According to PBEsol, Heusler Co2MnGa in Fm-3m has a phonon-limited resistivity at 300 K of 28.0 μΩ cm. As measured, Co2MnGa (Fm-3m) has a resistivity of 130 μΩ cm (L2_1 full Heusler, single crystal, 290 K, electrical transport).
According to r²SCAN, LaPdTl in P-62m has a phonon-limited resistivity at 300 K of 71.0 μΩ cm.